DFT results

## Nb4AlC2 in Cmcm
DFT-r2SCAN results
density: 7.14 g/cc
signed distance to the hull of all other phases (positive above): 46 meV per atom
E_coh per atom: 6.91 eV atom⁻¹
electronic density of states at the Fermi level N(EF): 0.41 per eV per atom

## NaGeSbO5 in C2/c
r2SCAN+rVV10 results
average volume per atom: 12.2 Å³/atom
experiment: volume = 12.21 Å³/atom (diffraction)

## AgPS3 in #12
DD-r2SCANH with spin-orbit coupling results
smallest vertical gap relative to the band gap Eg, both from DD-r2SCANH: 0.30 eV

## SiO2 in #122, C_i
DFT-r2SCAN results
remark: with one O atom pushed out of its site, with the framework broken
binding energy Eb of one inserted C atom: -4.55 eV

## ordered Ga0.2Al0.8Sb in #44
the study of doping limits (r2SCAN+rVV10, against HSE06's band edges) results
n-type pinning energy below the CBM: 0.07 eV
Fermi-level limit for hole doping, measured upward from the top of the valence band: -0.56 eV

## Hf3Al3C in Fd-3m, (111) surface
the study of adsorption in HSE06 (starting from r2SCAN's structures) results
HSE06 adsorption energy of H: -1.52 eV

## Sc32N31 in #221, no spin
DFT-r2SCAN results
average volume per atom: 11.6 Å³/atom

## Sr2FeWO6 in #14, V_Fe^0, Fe-rich
r2SCAN+U results
ΔEf: 1.67 eV

## zinc-blende InSb
r2SCANh results
theoretical E_gap: 0.47 eV
experiment: band gap = 0.17 eV (sphalerite, 300 K, direct)

## wolframite-type MgWO4 in P2/c
r2SCAN+rVV10 results
bulk elastic modulus: 155 GPa
experiment: bulk modulus = 160 GPa (wolframite, powder, high-pressure x-ray diffraction)

## MnPd5(0001) in #189
DFT-r2SCAN results
H adsorption energy (r2SCAN): -0.63 eV
O adsorption energy (r2SCAN): 0.64 eV
r2SCAN adsorption energy of H relative to that of O: -1.27 eV

## RbYO2 in #166
DFT-r2SCAN results
theoretical E_gap: 4.15 eV

## MgNb3O8 in #8
DFT-HSE06 results
theoretical smallest direct gap: 0.81 eV

## K4ZnP2 in #166
DFT-r2SCAN results
bulk elastic modulus: 19 GPa

## Bi3FeNb12O36 in #1
DFT-r2SCAN results
density: 5.86 g/cc
signed distance to the hull of all other phases (positive above): 31 meV per atom
E_coh per atom: 6.27 eV atom⁻¹

## ZrIn3(114) in #139
DFT-r2SCAN results
workfunction: 4.09 eV